Simulation summary

NiAs-type MgSe (P63/mmc), +2% biaxial strain in the (0001) plane | HSE06 | calculated band gap: 3.07 eV [observed: unstrained MgSe (zinc blende, F-43m): band gap 4.05 eV (300 K)]
trigonal Hf$_6$N$_2$O (P-31m, trigonal), at 5 gigapascals | HISS | calculated band gap: 0.00 eV
lithium niobate-type zinc metagermanate | HSE06 | calculated band gap: 3.68 eV
SiC (Imm2) | HSE06 | calculated band gap: 1.23 eV [observed: SiC (phase not stated): band gap 3.23 eV (one of several polytypes)]
trigonal La$_3$In$_2$Ge (P-3m1, trigonal) | HSE06 | calculated band gap: 0.00 eV
triclinic InBrI$_2$ (P-1, triclinic) | HSE06+D3 | calculated band gap: 3.09 eV
trigonal RaMgAsH (P3m1, trigonal) | WC | calculated band gap: 1.76 eV
tetragonal WFe$_2$Ni (P4/mmm, tetragonal), at 7.5 gigapascals | SCAN | calculated band gap: 0.00 eV
B3 beryllium selenide | HSE06 | calculated band gap: 3.52 eV [observed: band gap 4.0 eV]
tetragonal Cs$_4$TeHI (I4mm, tetragonal) | r2SCAN+D3(BJ) | calculated band gap: 2.46 eV
orthorhombic Cr$_3$Co$_6$In$_2$Ga (Immm, orthorhombic) | vdW-DF-cx | calculated band gap: 0.00 eV
hexagonal MoN (molybdenum mononitride) (P6$_3$/mmc, hexagonal), (11-20) biaxial strain, ε = +2.4% | HISS | calculated band gap: 0.00 eV [observed: unstrained MoN (phase not stated): band gap 0 eV (a metal, no gap)]
orthorhombic VPd$_2$Zn (Cmmm, orthorhombic) | r2SCAN | calculated band gap: 0.00 eV
tetragonal KN3 (I4/mcm) | LDA | calculated band gap: 4.06 eV
SnGe2Si5 (I-42m) | r2SCAN | calculated band gap: 0.70 eV
TaCo2Al (Fm-3m) | r2SCAN+rVV10 | calculated band gap: 0.00 eV
tetragonal Ru$_2$Ni (I4/mmm, tetragonal), constrained to the Ru$_2$Pt lattice | r2SCAN | calculated band gap: 0.00 eV
CsKRbIrH6 (F-43m) | r2SCAN+SOC | calculated band gap: 3.12 eV
trigonal Sr$_2$CdO$_3$ (P-3m1, trigonal) | HSE06 | calculated band gap: 3.40 eV
YHfGe (P4/nmm) | HSE06 | calculated band gap: 0.00 eV
rhombohedral CdZn$_3$Se$_2$Te$_2$ (R3m, rhombohedral), +0.75% uniaxial strain parallel to [11-20] | DSH | calculated band gap: 1.18 eV
rhombohedral KNa$_2$Au$_3$SbP (R3m, rhombohedral), (0001) biaxial strain, ε = -0.8% | rev-vdW-DF2 (remark: doubtful: the gap is so narrow that the bands may be crossed or inverted) | calculated band gap: 0.02 eV
MgSb2O6 (P-31m) | r2SCAN0 | calculated band gap: 5.48 eV [observed: MgSb2O6 (P42/mnm): optical gap 4.3 eV (powder, optical)]
rhombohedral BSe (boron monoselenide) (R-3m, rhombohedral), (0001) biaxial strain, ε = +0.8% | GW (G₀W₀@r2SCAN) | calculated band gap: 2.81 eV